Formula & Space group & System & Theory & Remark & Result & measured \\
\hline
SrPdZnGe2 & I-4m2 & -1.5% uniaxial strain along [100] & PBE & - & average volume per atom 20 Å3/atom & - \\
trigonal ordered Al0.5Ga0.5Sb0.625As0.375 & No. 156 & - & PET-OMat-S (machine-learned potential) & - & compression modulus 50 GPa & - \\
hexagonal LaLuO3 & No. 194 & under 4 GPa pressure & PBE & doubtful: it includes the strain energy of another functional's geometry & enthalpy difference with respect to the R-3c structure -5.09 meV atom⁻¹ & - \\
trigonal Ca2NF & No. 164 & - & PBE & - & electron band mass 0.37 m0 & - \\
rock-salt SiC & Fm-3m & - & LDA & doubtful: it includes the strain energy of another functional's geometry & E_form 0.4 eV per atom & SiC (phase not stated): formation enthalpy = -65.3 kJ/mol (298 K, marked uncertain) \\
PbO & - & freestanding sheet & LDA & - & hole effective mass (harmonic mean over directions) 1.411 m0 & - \\
hexagonal Ni3SnBi & No. 187 & - & PBE & - & density 10.01 g cm⁻³; average nearest-neighbor distance 2.523 Å; a-axis length 4.313 Å; c-axis length 5.187 Å; average distance from the Sn site to its 8 nearest neighbors 2.742 Å & - \\
WVF6Cl2 & Fm-3m & - & PBE & - & density 4.868 g cm⁻³; average nearest-neighbor distance 2.141 Å; a-axis length 8.304 Å; average distance from the W site to its 6 nearest neighbors 1.895 Å & - \\
MgCdTe2 & P4/mmm & -1.5% uniaxial strain along [001] & PET-OMAD-S (machine-learned potential) & - & lowest zone-center optical phonon frequency (negative if imaginary) 20.53 cm⁻¹ & - \\
tetragonal ordered InP0.5As0.5 & No. 115 & under 1 GPa pressure & GW (G₀W₀@PBE) & - & calculated minimum vertical band gap 0.707 eV & - \\
monoclinic ordered Mg0.375Cd0.5Hg0.125Se & No. 6 & (010) plane strained biaxially by +2% & WC & - & calculated band gap 0.6 eV & - \\
triclinic CuH4CoO4 & No. 2 & - & LDA+U & - & net spin moment 0.4 Bohr magnetons per atom & - \\
TiP-type HfP & - & - & RPBE & - & E_form -1.3 eV per atom & - \\
ordered WTe0.75S1.25 & - & freestanding sheet, ε_biax = +0.75% in plane & SCAN & doubtful & work function φ 5.2 eV & - \\
monoclinic Ge2ScSbTe5 & No. 8 & - & PBEsol & doubtful: the gap is so narrow that the bands may be inverted & electron band mass 0.12 m0 & - \\
In2GeHfO7 & Cm & - & HSE06@PBE & - & calculated minimum vertical band gap 4.137 eV & - \\
trigonal HfZrCN & No. 156 & uniaxially strained by +2.4% along [1-100], zero transverse strain & PBEsol & - & near-Fermi-level density of states (DOS, window half-width ≈ 0.2 eV) 0.335 states/eV per atom; average Fermi velocity 4.892 10⁵ m/s; elastic strain energy 9.912 meV atom⁻¹; uniaxial normal stress (compression negative) 10.91 GPa & - \\
monoclinic FeGeSiO6 & No. 3 & - & LDA & - & E_form -1.9 eV per atom & - \\
hexagonal W3ReS8 & No. 187 & under 4.5 GPa pressure & PBE & - & near-Fermi-level density of states (DOS, window half-width ≈ 0.4 eV) 0.254 states/eV per atom & - \\
rutile GeO2 & P42/mnm & - & PBE+D3(BJ)-ATM & - & static relative permittivity 15 & static permittivity = 14.5 (single crystal, in the basal plane, infrared reflectance) \\
anatase-type ZrO2 & - & - & PET-OMat-S+D3(BJ) (machine-learned potential) & - & average volume per atom 14 Å3/atom & ZrO2 (P21/c): volume = 11.88 Å³/atom (diffraction) \\
cubic CSiO4 & No. 216 & - & PBE & - & electron band mass 0.65 m0 & - \\
tetragonal Ga2AlSb3 & No. 119 & - & PBE & - & compression modulus 47 GPa & - \\
orthorhombic TiVO4 & No. 65 & uniaxial [001] strain of -1% & PET-OMat-S (machine-learned potential) & - & average volume per atom 10 Å3/atom & - \\
cubic Mn3Ga & Fm-3m & -0.5% biaxial strain in the (001) plane & PBE & not the ground state & net spin moment 1.0 Bohr magnetons per atom & Mn3Ga (cubic D0_3, Fm-3m): saturation moment per atom = 0.133 μB (film, 300 K, on V-buffered MgO, possible atomic disorder) \\
tetragonal NbCo2Ga & No. 123 & - & PET-OMat-S (machine-learned potential) & - & E_form -0.2 eV per atom & - \\
BaZrTe3 & P63/mmc & - & PW91 & - & near-Fermi-level density of states (DOS, window half-width ≈ 0.2 eV) 0.410 states/eV per atom & - \\
rhombohedral Li2NbSbO6 & No. 148 & - & SevenNet-l3i5 (machine-learned potential) & - & average volume per atom 11 Å3/atom & - \\
orthorhombic Nb2O5 & No. 59 & - & PBE & - & calculated band gap 2.2 eV & Nb2O5 (phase not stated): band gap = 3.4 eV (approximate) \\
rhombohedral ordered Ta0.5Nb0.5C & No. 166 & (0001) plane strained biaxially by -1.5% & PBE & - & average volume per atom 11 Å3/atom & - \\
cubic ordered Ge2.5Si0.5N4 & No. 216 & (001) plane strained biaxially by -1% & PBEsol & - & density 6.242 g cm⁻³; average nearest-neighbor distance 1.874 Å; shortest N–X distance (X in the first shell) 1.807 Å; first-shell N bond distance (max.) 2.022 Å; out-of-plane strain normal to (001) 0.828 % & - \\
MgSb2O6 & Cmmm & - & MACE-MPA-0 (machine-learned potential) & - & Debye temperature ΘD from the average sound velocity 559.3 K & - \\